First-principles data

## cubic perovskite SrFeO3 [Pm-3m]
DFT-PBEsol results
remark: without LO-TO splitting
highest optical phonon frequency at Γ: 538 cm^-1
experiment: highest zone-centre phonon 559 cm⁻¹ (cubic perovskite, 300 K, far-infrared ellipsometry)

## Al3InNPAs2 [No. 38]
DFT (LDA) results
remark: doubtful: it includes the strain energy of another functional's geometry
E_mix (ref. Al4NPAs2 and In4NPAs2, both Amm2): 48.19 meV/atom

## Ga2SiSe [No. 122], same cell size and shape as Ga2SiTe
DFT-r2SCAN results
calculated minimum direct band gap: 0.842 eV

## ordered Cd0.2Zn0.8Se0.8Te0.2 [No. 160], under an applied pressure of 1.5 GPa
LAK results
calculated Eg: 0.58 eV

## B3As2Sb [No. 156]
GW (G0W0 from r²SCAN) results
calculated minimum direct band gap: 2.365 eV

## Li4BaSb2 [No. 166]
PBEsol on HSE06 bands with spin–orbit coupling results
electron mobility (directional average, 300 K): 75.18 cm² V⁻¹ s⁻¹
μn (⊥ c, T = 300 K): 69.63 cm² V⁻¹ s⁻¹
mobility of electrons parallel to the c axis at room temperature: 86.29 cm² V⁻¹ s⁻¹
hole mobility μh at room temperature (averaged over directions): 109.5 cm² V⁻¹ s⁻¹
300 K ab-plane hole mobility μh: 137.8 cm² V⁻¹ s⁻¹
hole mobility μh along [001] at room temperature: 52.97 cm² V⁻¹ s⁻¹

## ordered AlP0.5Sb0.5 [No. 26], -1.2% axial strain in the [001] direction
r²SCAN+D3(BJ)-ATM results
remark: doubtful
ε(0): 10.8

## NaAlAsH [No. 186], -1% axial strain in the [11-20] direction
DD-PBE0 results
calculated Eg: 2.94 eV

## SnGe3Si6 [I-4m2], -3% uniaxial strain along [110], other dimensions held
DFT-r2SCAN results
lowest optical phonon frequency at Γ (imaginary shown as negative): 67.82 cm^-1

## B6AsN5 [No. 157]
DFT-PBEsol results
birefringence (ne − no): 0.056

## D022 VAl3
MACE-MPA-0 (machine-learned potential) results
lowest optical phonon frequency at Γ (imaginary shown as negative): 197.7 cm^-1

## MnFe5P [No. 123]
DFT-PBEsol results
remark: doubtful
mean atomic volume: 11.0 Å³ per atom

## CdMg2Cu2 [No. 139]
MACE-MPA-0 (machine-learned potential) results
mean atomic volume: 19.0 Å³ per atom

## Bi2GeO5 [No. 36], +0.75% isotropic strain within the (100) plane
DFT-r2SCAN results
unit cell dimension a: 15.64 Å
cell length b: 5.561 Å
c lattice constant: 5.442 Å
volumetric mass density: 8.009 g/cm³
⟨dNN⟩: 1.954 Å
shortest Ge–X distance (X in the first shell): 1.731 Å
experiment: Bi2GeO5 (Cmc21): a = 15.667, b = 5.493, c = 5.376 Å (diffraction, on the paper's own axes)

## InGa5BAs7 [No. 160], -1.5% axial strain in the [0001] direction
DFT-PBEsol results
mean atomic volume: 21.9 Å³ per atom

## GaBNSb [No. 156], +3.6% isotropic strain within the (0001) plane
DFT-PBEsol results
mean in-plane normal stress in the tension-positive convention: 8.292 GPa
mean Fermi speed: 3.815 10⁵ m/s